DFT results

Task: estimate the LAK result for L12 Fe₃Pd (optimized at 3 GPa from an initial P4/mmm cell) (remark: doubtful: it includes the strain energy of another functional's geometry).
Answer: relative enthalpy ΔH vs. the Pm3̄m polymorph 0.02 meV atom⁻¹

Task: estimate the DFT (PBEsol) result for CuNi (space group P6̄m2, no. 187).
Answer: magnetic moment per atom 0.08 μ_B/atom

Q: What does DFT (PBE) give for CoFeNiPd (space group Pmmm, no. 47) (remark: doubtful)?
A: The mean density of states in a window of roughly ±0.2 eV centred on E_F is 0.785 states/eV per atom.

Q: What does DFT (PBEsol) give for MgNi₂O₃ (space group P3̄m1, no. 164) ((0001) biaxial strain, ε_∥ = -3%, ε_⊥ = 0) (remark: doubtful: the gap is so narrow that the bands may be inverted)?
A: The conduction-band effective mass is 1.05 mₑ.

Q: What does WC give for As₃Cs₅Sr₂ (space group I4/mmm, no. 139) (+1.5% (100) biaxial strain)?
A: The atomic volume is 39.8 Å³/atom.

Task: estimate the rev-vdW-DF2 result for V2WMoTe8 (space group P3m1) (+1% biaxial strain in the (0001) plane).
Answer: magnetic moment per atom 0.14 μ_B/atom

Q: What does DFT (PBEsol) give for In4PAsSb2 (space group R3m) (-1% biaxial strain in the (0001) plane) (remark: doubtful)?
A: The mean density of states in a window of roughly ±0.2 eV centred on E_F is 0.044 states/eV per atom.

Q: What does vdW-DF-cx give for O₆PbSrTi₂ (space group P4/mmm, no. 123) ((001) biaxial strain, ε_∥ = -3%, ε_⊥ = 0) (remark: doubtful)?
A: The conduction-band effective mass is 0.58 mₑ.

Q: What does WC give for ZnTe (space group R3m)?
A: The energy difference ΔE with respect to the wurtzite phase is -3.61 meV atom⁻¹.

Q: What does DFT (LDA) give for Al₂GaSb₃ (space group I4̄m2, no. 119)?
A: The atomic volume is 28.2 Å³/atom.

Q: What does PET-OMAD-S (machine-learned potential) give for As₂Ga₃In₄P₅ (space group R3m, no. 160)?
A: The formation enthalpy is -0.25 eV atom⁻¹.

Q: What does DFT (PBE) give for B20 manganese monogermanide?
A: The largest local spin magnetic moment μ_spin is 2.168 μB.
Measurements on MnGe (P213) find an ordered moment of 1.83 μB (B20 cubic, for Mn, 10 K, neutron powder diffraction).